Crystal  Space group  Case  Theory  Remark  Result  expt.
Hf1 Rh2 Zn1  I4/mmm, #139  at the lattice parameters of TaRh<sub>2</sub>Zn  DFT-PBEsol  -  DOS near E<sub>F</sub> (about ±0.2 eV) 0.414 states/eV per atom; mean magnitude of the group velocity on the Fermi surface 6.319 10⁵ m/s  -
O2 Sc2 Te1  P-3m1, #164  -  DFT-PBEsol  -  DOS near E<sub>F</sub> (about ±0.2 eV) 0.130 states/eV per atom; VRH shear modulus G 62.64 GPa; aggregate Young's modulus Y (VRH) 160.1 GPa; elastic constant C<sub>11</sub> 191.6 GPa; elastic constant C<sub>12</sub> 84.50 GPa; elastic constant C<sub>13</sub> 80.84 GPa  -
SnIn  C2/m  -  DFT-r2SCAN  -  DOS near E<sub>F</sub> (about ±0.2 eV) 0.457 states/eV per atom; mean magnitude of the group velocity on the Fermi surface 13.66 10⁵ m/s  -
YbMn2Sb2  P-3m1  -  DFT-PBEsol  not the ground state  DOS near E<sub>F</sub> (about ±0.2 eV) 1.341 states/eV per atom; spin polarization around the Fermi energy -4.71 %; max. atomic spin moment m<sub>s</sub> 2.734 μ_B  ordered moment 3.6 μB (trigonal CaAl2Si2-type, for Mn, neutron diffraction)
Au1 Hf1 Ni1 Ti1  P4mm, #99  -  LAK  -  DOS near E<sub>F</sub> (about ±0.2 eV) 0.646 states/eV per atom; mean magnitude of the group velocity on the Fermi surface 3.306 10⁵ m/s  -
As1 Hf3 Ta1  Pm-3m, #221  -  DFT-PBEsol  -  DOS near E<sub>F</sub> (about ±0.2 eV) 0.712 states/eV per atom; VRH shear modulus G 56.72 GPa; aggregate Young's modulus Y (VRH) 148.2 GPa; elastic constant C<sub>11</sub> 300.3 GPa; elastic constant C<sub>12</sub> 41.63 GPa; elastic constant C<sub>44</sub> 30.21 GPa  -
Au1 In1 Ni1 Pd1  Pmmm, #47  (001) biaxial strain, ε = -3%  DFT-HSE06  -  DOS near E<sub>F</sub> (about ±0.2 eV) 0.183 states/eV per atom; energy relative to the unstrained structure 20.79 meV/atom; mean biaxial stress (tension positive) -7.761 GPa  -
Ge2 Rh3 Sc3 Si1  P-62m, #189  -  DFT-PBEsol  -  DOS near E<sub>F</sub> (about ±0.2 eV) 0.384 states/eV per atom; VRH shear modulus G 84.64 GPa; aggregate Young's modulus Y (VRH) 215.8 GPa; elastic constant C<sub>11</sub> 276.5 GPa; elastic constant C<sub>12</sub> 99.04 GPa; elastic constant C<sub>13</sub> 116.8 GPa  -
Al4N2PSb  Pm  +0.5% uniaxial strain along [001]  DFT-r2SCAN  -  DOS near E<sub>F</sub> (about ±0.2 eV) 0.105 states/eV per atom; energy relative to the unstrained structure 0.155 meV/atom; σ<sub>uniaxial</sub> (tensile > 0) 0.656 GPa  -
B1 Rh2 Ru1 Zr1  P4/mmm, #123  -  DFT-HSE06  -  DOS near E<sub>F</sub> (about ±0.2 eV) 0.459 states/eV per atom  -
Cu1 O3 V1  Cmcm, #63  -  DFT (LDA)  -  DOS near E<sub>F</sub> (about ±0.2 eV) 0.304 states/eV per atom  -
Ir1 Sn1 Te4  C2/m, #12  +4.5% [001] uniaxial strain  DFT-r2SCAN  -  DOS near E<sub>F</sub> (about ±0.2 eV) 0.431 states/eV per atom; energy relative to the unstrained structure 15.40 meV/atom; σ<sub>uniaxial</sub> (tensile > 0) 3.837 GPa  -
Al1 Co1 Pt2  P4/mmm, #123  -  DFT-r2SCAN  -  DOS near E<sub>F</sub> (about ±0.2 eV) 0.461 states/eV per atom; mean magnitude of the group velocity on the Fermi surface 3.530 10⁵ m/s; spin polarization around the Fermi energy -55.99 %; max. atomic spin moment m<sub>s</sub> 2.000 μ_B  -
Ti2 W1  I4/mmm, #139  (001) biaxial strain, ε = -3%  vdW-DF2  -  DOS near E<sub>F</sub> (about ±0.2 eV) 1.810 states/eV per atom; mean magnitude of the group velocity on the Fermi surface 2.664 10⁵ m/s; energy relative to the unstrained structure 19.16 meV/atom; mean biaxial stress (tension positive) -6.059 GPa  -
Ru3 Si1  Fm-3m, #225  -  BLYP  -  DOS near E<sub>F</sub> (about ±0.2 eV) 1.369 states/eV per atom; mean magnitude of the group velocity on the Fermi surface 2.366 10⁵ m/s; spin polarization around the Fermi energy 7.36 %; max. atomic spin moment m<sub>s</sub> 0.939 μ_B  -
ScSi<sub>2</sub> (scandium disilicide)  P2<sub>1</sub>/m, #11  at the lattice parameters of TiSi<sub>2</sub>  DFT-PBEsol  -  DOS near E<sub>F</sub> (about ±0.2 eV) 0.349 states/eV per atom  -